First-principles data

PbGa (I$\bar{4}$m2) by PBE -> cell volume per atom 26.4 Å³/atom
In$_{3}$Ga$_{2}$AlP$_{6}$ (Cm), uniaxially strained by +2% along [100] by PET-MAD-S 1.6+D3(BJ) (machine-learned potential) -> cell volume per atom 22.9 Å³/atom
ordered GaAs$_{0.75}$Sb$_{0.25}$ (Pmm2) by RPBE -> cell volume per atom 26.6 Å³/atom
Ru$_{3}$ZrN$_{4}$ (C2/m) by LDA -> cell volume per atom 9.9 Å³/atom
BaSrIn2As2 (Pm) by MACE-MPA-0 (machine-learned potential) -> cell volume per atom 31.2 Å³/atom
ordered PbSe$_{0.5}$Te$_{0.5}$ (P4/mmm) by PET-OMAD-S (machine-learned potential) -> cell volume per atom 31.1 Å³/atom
Cu (Fm-3m) by PBEsol -> cell volume per atom 11.5 Å³/atom [lab value: volume 11.60 Å³/atom (diffraction)]
Mn$_{2}$NiGaN (P4/mmm) by LDA -> cell volume per atom 10.3 Å³/atom